Task: estimate the PBEsol result for hafnium thallium boride (Hf5Tl2B8) (P-6m2).
Answer: modulus of rigidity 100 GPa and Young's modulus 253 GPa

Task: estimate the HSE06 result for cadmium palladium oxide (Cd2PdO4) (P4122).
Answer: theoretical direct band gap 2.66 eV

Task: estimate the r2SCAN result for WSi2O7 (Pmma).
Answer: volume per atom 15.6 Å3/atom

Task: estimate the r2SCAN+rVV10 result for the Nb-V-Al compound Nb2VAl (Fm-3m).
Answer: net magnetization 0.00 Bohr magnetons per atom

Q: What does r2SCAN give for LuPO4 (I41/a)?
A: The bulk modulus is 183 GPa.
Measurements on LuPO4 (I41/amd) find a bulk modulus of 169.3 GPa (Hill average of elastic constants measured by Brillouin scattering).

Q: What does r2SCAN give for the (112) surface plane of cobalt iron nitride (CoFeN2) (P-4m2)?
A: The work function φ is 5.10 eV.

Task: estimate the HSE06 result for NaTaO2(SO4) (I4/mcm).
Answer: theoretical band gap 4.62 eV

Task: estimate the HSE06+D3 result for LiAlTeSe (Pna21).
Answer: formation enthalpy -1.00 eV atom⁻¹

Q: What does r2SCAN+U give for MoTeO6 (P321)?
A: The modulus of rigidity is 83 GPa and the Young's modulus is 192 GPa.

Q: What does r2SCAN give for the Sr-Rh compound SrRh (I41/amd)?
A: The volume per atom is 27.3 Å3/atom.

Q: What does the study of a defect (r2SCAN+rVV10, against HSE06's band edges) give for the Si_As defect in MgAlAsTe (Pca21)?
A: The mid-gap defect formation energy in the most favourable chemical-potential limit is 0.93 eV.

Task: estimate the r2SCAN result for SnNb3O6 (P63/mcm).
Answer: density ρ 5.85 g/cm³, energy relative to the most stable decomposition products 192 meV/atom, cohesive energy 6.28 eV atom⁻¹ and electronic density of states at the Fermi level N(EF) 0.26 per eV per atom

Q: What does r2SCAN give for LaCuMo2O8 (C2)?
A: The formation enthalpy is -2.30 eV atom⁻¹.

Task: estimate the HSEsol result for Mg27PtSe26 (F-43m).
Answer: theoretical SOC-corrected band gap 3.48 eV, density ρ 3.45 g/cm³ and energy relative to the most stable decomposition products 78 meV/atom

Task: estimate the GW (G0W0@r2SCAN) result for rubidium magnesium vanadium oxide (RbMgVO4) (Pnma) (start: r²SCAN).
Answer: theoretical band gap 6.79 eV

Q: What does r2SCAN give for a (001)-oriented beta-NbPd3 surface (Pmmn)?
A: The surface energy γ is 1.96 J/m^2.

Q: What does r2SCAN give for Hf8Cu5Pb2 (P42/mnm) (remark: the magnetic order is undecided)?
A: The net magnetization is 0.07 Bohr magnetons per atom.

Task: estimate the r2SCAN result for scandium vanadium carbide (Sc3V7C8) (R-3m).
Answer: density ρ 5.08 g/cm³, energy relative to the most stable decomposition products 128 meV/atom, cohesive energy 6.41 eV atom⁻¹ and electronic density of states at the Fermi level N(EF) 0.32 per eV per atom

Task: estimate the r2SCAN+rVV10 result for Na4RuH6 (P4/mnc) (face: (0 0 1)).
Answer: proportion of the equilibrium crystal habit covered by {001} faces 2 %

Q: What does r2SCAN+rVV10 give for the (110) surface plane of calcium titanium oxide (Ca2TiO4) (I4/mmm) (remark: may be polar)?
A: The surface energy γ is 2.89 J/m^2.

Q: What does HSEsol give for InAlN2 (Pna21)?
A: The volume per atom is 12.4 Å3/atom.

Q: What does r2SCAN give for In4SnSe2S6 (Cm)?
A: The volume per atom is 24.3 Å3/atom.

Task: estimate the r2SCAN result for TlZnB5O10 (P21/c).
Answer: modulus of rigidity 60 GPa and Young's modulus 154 GPa

Task: estimate the PBEsol result for CuGa (P-6m2).
Answer: density ρ 8.25 g/cm³, energy relative to the most stable decomposition products 86 meV/atom and electronic density of states at the Fermi level N(EF) 0.24 per eV per atom

Task: estimate the r2SCAN result for the Cu-Ga-Pb compound CuGaPb2 (I4/mcm).
Answer: density ρ 10.02 g/cm³, energy relative to the most stable decomposition products 148 meV/atom, cohesive energy 3.00 eV atom⁻¹ and electronic density of states at the Fermi level N(EF) 0.44 per eV per atom

Task: estimate the r2SCAN result for the Mn-Ru-Ir-Sn compound MnRuIrSn (F-43m).
Answer: modulus of rigidity 95 GPa and Young's modulus 248 GPa

Q: What does r2SCAN+U give for KCu3Co4Mn2O12 (P321)?
A: The elongation of the equilibrium morphology is 1.

Task: estimate the r2SCAN result for calcium niobium carbide (Ca6Nb10C15) (Im-3m).
Answer: largest atomic magnetic moment 0.02 Bohr magnetons, magnetization 0.02 T and modulus of the electron spin polarization P(EF) 5 %

Task: estimate the r2SCAN result for yttrium iridium telluride (Y3IrTe2) (P-3m1) (element: Ir).
Answer: surface energy of the most stable facet and termination 0.73 J/m^2, work function Φ for the most stable facet and termination 5.48 eV and Ir fraction of the lowest-energy surface in top view 0.00 %

Q: What does r2SCAN, against HSE06's band edges give for the Na_Sr defect in Sr3B2N4 (Pm-3m)?
A: The depth of the impurity acceptor level above the top of the valence band is 0.36 eV and the depth of the deepest CTL from the closest band edge is 0.36 eV.

Q: What does the study of doping limits (r2SCAN+rVV10, against HSE06's band edges) give for B7C2N7 (Cm)?
A: The EF − EV at the p-type doping limit is -0.87 eV and the EC − EF at the n-type doping limit is -0.04 eV.

Task: estimate the r2SCAN result for CsK6Lu7Hf5O24 (C2/m).
Answer: formation enthalpy -3.25 eV atom⁻¹